DFT results

1. rock-salt RbF (Fm-3m): vdW-DF2 (remark: without LO-TO splitting) highest Γ-point phonon frequency 159 cm⁻¹; vs lab value: highest zone-centre phonon = 156 cm⁻¹ (far-infrared reflection)
2. ErPO4 (I41/amd): r²SCAN0 (remark: without LO-TO splitting) highest Γ-point phonon frequency 1106 cm⁻¹; vs lab value: highest zone-centre phonon = 1060 cm⁻¹ (single crystal, 295 K, polarised Raman scattering)
3. zinc-blende GaP (F-43m): vdW-DF3-opt2 (remark: without LO-TO splitting) highest Γ-point phonon frequency 350 cm⁻¹; vs lab value: highest zone-centre phonon = 364.8 cm⁻¹ (far-infrared ellipsometry)
4. wakefieldite (O<sub>4</sub>VY): r²SCAN, harmonic (remark: without LO-TO splitting) highest Γ-point phonon frequency 914 cm⁻¹; vs lab value: highest zone-centre phonon = 891.1 cm⁻¹ (Raman)